Simulation summary

According to DFT (r2SCAN), a random substitutional alloy of Nb0.033Si0.967C (F-43m, #216) has a mean sizes of spin moments in atomic spheres (Nb) of 0.22 μB.

According to DFT (r2SCAN), the (001) face of ordered Hf0.5Zr0.5O2 (P21, #4) (outermost layer O, subsurface O and Hf, from the bulk band edges) has an ionization energy of 7.94 eV.

At the DFT (r2SCAN) level, the (101) face of zirconium rhodium silicide (ZrRhSi) (Pnma, #62) (outermost layer ZrSi, subsurface Zr) shows an outer atoms move out from slab middle (Zr) of -0.11 Å and an outer atoms move out from slab middle (Si) of -0.04 Å.

According to DFT (r2SCAN), the (11-20) face of wurtsalt ZnZrN2 (outermost layer ZnZrN2, subsurface ZnZrN2, from the bulk band edges) has an electron affinity of 1.78 eV.

At the DFT (r2SCAN) level, a random substitutional alloy of In1.5Sc4.5WO12 (R-3, #148) shows a mixing energy of 12.1 meV/atom, an interaction parameter of 0.205 eV per shared site, a density of 5.66 g/cm³ and a volume above Vegard's law of 0.1 %.

At the hybrid DFT (HSE06) level, arsenic in an interstitial position (As_i) in β-Si3N4 (remark: further charges may be stable) shows a transition level above valence band (0/-1) of 3.34 eV, a transition level below conduction band (0/-1) of 2.43 eV, a transition level above valence band (-1/-3) of 4.47 eV and a transition level below conduction band (-1/-3) of 1.30 eV.

According to r2SCAN+rVV10 with HSE06 band edges, a zirconium-on-scandium substitution (Zr_Sc) in scandium telluride (Sc2Te3) (Fddd, #70) (site 16g at 0.12 0.12 0.04, in the growth that favours it most) has a formation energy with Fermi level at valence band top (charge +1) of -0.22 eV and a formation energy with Fermi level at valence band top (charge 0) of 0.37 eV.

According to r2SCAN+U, the (010) face of BaFe3(PO4)3 (Imma, #74) (outermost layer a half-occupied layer of O, subsurface a half-occupied layer of BaPO2, a half-occupied layer of O and FeO2) has a tensile surface stress averaged over directions of 1.6 N/m.

According to r2SCAN with HSE06 band edges, a vacant fluorine site (Va_F) in ordered Sr0.5Ca0.5F2 (R-3m, #166) (site 6c at 0 0 0.13) has a zero phonon line (hole capture at charge 0) of 7.52 eV, a relaxation energy (hole capture at charge 0) of 1.77 eV, a mean phonon energy (hole capture at charge 0) of 36 meV, a lower bound on the Huang Rhys factor (hole capture at charge 0) of 49.0, a classical barrier to nonradiative capture (hole capture at charge 0) of 4.68 eV and an emission peak if radiative (hole capture at charge 0) of 5.75 eV.

At the DFT (r2SCAN) level, ordered Ga0.25Al0.75N (Pmn21, #31) shows a calculated band gap of 4.18 eV. Measurements on Ga0.25Al0.75N (alloy, wurtzite, P63mc) find a band gap of 5.25 eV (film, 300 K, deep-UV photoluminescence).

At the DD-RSH-CAM level, a titanium-on-tantalum substitution (Ti_Ta) in KNaSmTaO5 (P4/nmm, #129) (remark: further charges may be stable; 4f levels left out) shows a transition level above valence band (+1/-1) of 2.50 eV and a transition level below conduction band (+1/-1) of 4.41 eV.

According to r2SCAN+rVV10, the (10-10) face of Cd(OH)Cl (P63mc, #186) (outermost layer a half-occupied layer of O2H2, subsurface CdCl) has a filled surface states above valence top of 0.50 eV and a tensile surface stress averaged over directions of 0.5 N/m.

According to r2SCAN+rVV10, FeVSe4 (Cm) has a layer net moment of 0.80 μB per formula unit, a layer thickness between outermost nuclei of 3.35 Å, a layer spacing in the crystal of 6.03 Å and a shortest contact between layers of 3.53 Å.

According to r2SCAN+U, the (021) face of barium tungsten oxide (BaW2O6) (C2/m, #12) (outermost layer 2 O, subsurface W, from the bulk band edges) has an electron affinity of 3.04 eV.

According to r2SCAN+rVV10, InSnO2F (P4mm, #99) has an exfoliation energy of 68.8 meV/Å², an exfoliation energy of 217 meV/atom, an exfoliation energy without relaxing the layer of 98.8 meV/Å² and a layer step in vacuum level of 3.90 eV.

At the DFT (r2SCAN) level, a dilute Te impurity in scandium cobalt boride (Sc2Co21B6) (Fm-3m, #225) (remark: it replaces Sc) shows a heat of solution at saturation of 1.61 eV and a change of volume of -0.4 Å³ per solute atom.

At the r2SCAN+rVV10 with HSE06 band edges level, an antimony-on-germanium substitution (Sb_Ge) in AgInGeTe4 (I-4, #82) (remark: further charges may be stable) shows a transition level above valence band (+1/0) of 0.75 eV and a transition level below conduction band (+1/0) of 0.60 eV.

According to r2SCAN on a learned potential's paths, palladium vacancy (Va_Pd) diffusion in palladium boride (Pd2B) (Pnnm, #58) (path: the easiest that leads in all three directions) has a migration barrier in all three directions of 1.12 eV.

At the r2SCAN+rVV10 level, the (10-10) surface of CsScCl3 (P63/mmc) (ending in CsCl over 2 Cl) shows a tensile surface stress averaged over directions of 0.0 N/m.

At the DFT (r2SCAN) level, the (100) face of Ni5Pt2 intermetallic (C2/m, #12) (outermost layer a half-occupied layer of Ni, subsurface Ni and Ni) shows a surface energy of 2.41 J/m².

At the hybrid DFT (HSE06) level, the (110) face of lanthanum copper oxide (La3CuO6) (P2/m, #10) (outermost layer O, subsurface O and LaO, from the bulk band edges) shows an electron affinity of 4.01 eV.

According to r2SCAN with HSE06 band edges, a vacant nitrogen site (Va_N) in Li4Ca2MgSi2N6 (C2/m, #12) (site 8j at 0.18 0.14 0.25, in the growth that favours it most) (remark: further charges may be stable) has a formation energy with Fermi level in mid gap of 1.49 eV.

According to r2SCAN with HSE06 band edges, a native strontium interstitial (Sr_i) in Sr7GeN6 (Pbcn, #60) (in equilibrium with the phases into which the crystal would decompose) (remark: further charges may be stable) has a formation energy with Fermi level in mid gap of 1.78 eV.

According to r2SCAN+rVV10, Ba3Ir intermetallic (Cmmm, #65) has a formation energy of -0.12 eV per atom.

According to r2SCAN+rVV10, the (110) surface of Hg2BeTe3 (Cmc21) (ending in Te over HgBeTe) has an outer atoms move out from slab middle (Te) of 0.11 Å.

According to r2SCAN+U, the (011) face of gadolinium molybdenum oxide (Gd3MoO7) (P212121, #19) (outermost layer a half-occupied layer of O, subsurface O, O, 2 O, 2 O, 3 Gd, 2 Mo, 3 Gd, 2 O, 2 O, O, O, 2 O and 2 O and, on the other side, outermost layer a half-occupied layer of O, subsurface 2 O, O, 3 O, 2 Gd, Gd2Mo2, 2 Gd, 3 O, O, 2 O, 2 O and O) has a mean surface energy of 1.00 J/m², a filled surface states above valence top of 0.82 eV and a mean tensile surface stress averaged over directions of 1.8 N/m.

According to r2SCAN+rVV10 with HSE06 band edges, a vacant selenium site (Va_Se) in sodium dysprosium selenide (NaDySe2) (R-3m, #166) (in the growth that favours it most) (remark: further charges may be stable) has a formation energy with Fermi level in mid gap of 0.10 eV.

According to DFT (r2SCAN), a neutral vacant germanium site (Va_Ge) in C54 TiGe2 (Fddd, #70) (Ge-rich) has a formation energy of 1.47 eV.

At the r2SCAN with HSE06 band edges level, a native nitrogen interstitial (N_i) in Sr3BN3 (P4/mmm, #123) shows a zero phonon line (hole capture at charge -1) of 0.74 eV, a relaxation energy (hole capture at charge -1) of 0.60 eV, a mean phonon energy (hole capture at charge -1) of 82 meV, a lower bound on the Huang Rhys factor (hole capture at charge -1) of 7.4 and a classical barrier to nonradiative capture (hole capture at charge -1) of 0.01 eV.

According to hybrid DFT (HSE06), Mn3(SeO3)4 (P-1, #2) has a calculated layer band gap of 2.34 eV.

At the DFT (r2SCAN) level, the (110) face of chalcopyrite ZnGeAs2 (I-42d, #122) (outermost layer ZnGeAs2, subsurface ZnGeAs2, from the bulk band edges) shows an electron affinity of 4.43 eV. In experiments on ZnGeAs2 (chalcopyrite, I-42d), the electron affinity is 4.2 eV.

According to r2SCAN+rVV10, the (10-13) surface of La2Fe2I (P63/mmc) (ending in I over LaFe) has a tensile surface stress averaged over directions of 0.4 N/m.